First-principles data

CaHN [I4mm, No. 107] was studied in PBEsol+D3(BJ), where its one-third of the trace of the high-frequency dielectric tensor equals 4.648, its long-wavelength index of refraction (isotropic average) equals 2.156 and its birefringence (n_e − n_o) equals -0.059. Sn3NiN [Cmcm, No. 63] was studied in PET-OMat-S (machine-learned potential) (remark: without LO-TO splitting), where its highest Γ-point phonon frequency equals 281 1/cm. Within hybrid DFT (HSE06), YIn3Cu4O8 [R-3m, No. 166] (remark: doubtful: it includes the strain energy of another functional's geometry) is found to have an energy relative to the composition-weighted average of YCuO2 and InCuO2 in their R-3m forms of 18.75 meV atom⁻¹. Within hybrid DFT (HSE06), MgBeZn2S4 [R3m] is found to have a calculated minimum direct energy gap of 3.880 eV. Within PBEsol+D3(BJ), hcp Ar [P63/mmc, No. 194] (at a pressure of 2 GPa) is found to have a softest optical mode frequency at q = 0 (negative if unstable) of 57.03 1/cm. CuAu-type InMg was studied in AM05, where its calculated energy gap equals 0.0 eV. Within SOGGA11, YSc2Ga2N5 [I4/mmm, No. 139] is found to have a V/N of 11 Å³/atom. Within r²SCAN+rVV10, TiMoSe2Te2 [P-6m2, No. 187] is found to have a density of states within about 0.2 eV of the Fermi energy of 0.297 states/eV per atom. Within AK13, In2Ga5P3As4 [R3m, No. 160] is found to have an effective mass of electrons of 0.12 mₑ. As measured, HfSiO4 (I41/amd) has a volume of 10.73 Å³/atom (diffraction). HfSiO4 [I41/amd] was studied in SCAN+rVV10, where its V/N equals 11 Å³/atom. Rb2AsBr5 [I4mm, No. 107] was studied in SCAN+rVV10, where its hole effective mass (harmonic mean over directions) equals 1.806 mₑ. Within rVV10, RuO4 [C2/c] (at 3 GPa) is found to have a softest optical mode frequency at q = 0 (negative if unstable) of 66.59 1/cm. Within hybrid DFT (HSE06), RhCuAl6 [Fm-3m, No. 225] (remark: without LO-TO splitting) is found to have a highest Γ-point phonon frequency of 395 1/cm. Within hybrid DFT (HSE06), KBa2BiO5 [Immm, No. 71] (ε_biax = -2% in the (010) plane) is found to have a calculated energy gap of 3.1 eV. Y4SiGe3O14 [Pm, No. 6] was studied in DFT (r2SCAN), where its highest phonon frequency at q = 0 for the cell used in the calculation equals 967.9 1/cm and its energy relative to the composition-weighted average of Y2Si2O7 and Y2Ge2O7 in their P21/m forms equals 1.972 meV atom⁻¹. TaMoSSe3 [P3m1, No. 156] was studied in HSE06+D3(BJ), where its single-crystal elastic constant C33 equals 86.26 GPa, its single-crystal elastic constant C44 equals 20.14 GPa and its ν_VRH equals 0.234. Ba2Rh [Fm-3m, No. 225] was studied in DFT (r2SCAN), where its density of states within about 0.2 eV of the Fermi energy equals 0.814 states/eV per atom and its Fermi-surface average of v_F equals 3.827 10⁵ m/s. Within hybrid DFT (HSE06), TiP4 [C2/m, No. 12] is found to have a density of states within about 0.2 eV of the Fermi energy of 0.405 states/eV per atom. Within PBEsol0, LiAuMoSe4 [I-4] is found to have a calculated energy gap of 0.8 eV. Within PET-OMAD-S (machine-learned potential), GaBP2 [P3m1, No. 156] is found to have a G_H of 66.27 GPa, an E_VRH of 164.8 GPa, a single-crystal elastic constant C11 of 183.2 GPa, a single-crystal elastic constant C12 of 69.58 GPa, a single-crystal elastic constant C13 of 42.96 GPa and a single-crystal elastic constant C33 of 295.3 GPa. Li2MgZnAs2 [P-4m2] was studied in LC-ωPBE, where its V/N equals 18 Å³/atom. Within DFT (r2SCAN), TiTa7 [P4/mmm] is found to have a V/N of 18 Å³/atom. Ti [P6/mmm, No. 191] (under uniaxial strain of +2.4% in the [1-100] direction, other dimensions fixed) was studied in SG4 (remark: without LO-TO splitting), where its highest Γ-point phonon frequency equals 221 1/cm. Within DFT-PBEsol, In3AlP2Sb2 [Pmm2, No. 25] (at the lattice parameters of In3AlAs2Sb2) is found to have a softest optical mode frequency at q = 0 (negative if unstable) of 38.07 1/cm. Mg3Ir2RhSi3 [P-62m, No. 189] was studied in hybrid DFT (HSE06), where its density of states within about 0.2 eV of the Fermi energy equals 0.321 states/eV per atom. NiPt3 [Pmmm, No. 47] was studied in DFT-PBEsol, where its softest optical mode frequency at q = 0 (negative if unstable) equals 75.38 1/cm. Within DFT-PBEsol, Nd3InN [Pm-3m, No. 221] is found to have a net magnetization of 2.1 Bohr magnetons per atom. SrScSn [P4/nmm] was studied in GAM (remark: doubtful: it relaxed to a cell whose proportions differ from the given one's by over 8%), where its density of states within about 0.2 eV of the Fermi energy equals 1.411 states/eV per atom. PbCdSe2 [Pmc21, No. 26] was studied in DFT (LDA) (remark: doubtful: it includes the strain energy of another functional's geometry), where its ΔH_f equals -0.4 eV atom⁻¹. Sr2PtCu [R3m, No. 160] (at the lattice parameters of Sr2NiCu) was studied in hybrid DFT (HSE06), where its softest optical mode frequency at q = 0 (negative if unstable) equals 78.58 1/cm. Within DFT-PBEsol, LaCuO [P4/nmm, No. 129] is found to have a calculated energy gap of 0.0 eV. Measurements on unstrained AlAs (F-43m) find a volume of 22.67 Å³/atom (diffraction). Within PET-MAD-S 1.6 (machine-learned potential), B8 AlAs (ε_biax = +1.2% in the (0001) plane) is found to have a V/N of 19 Å³/atom.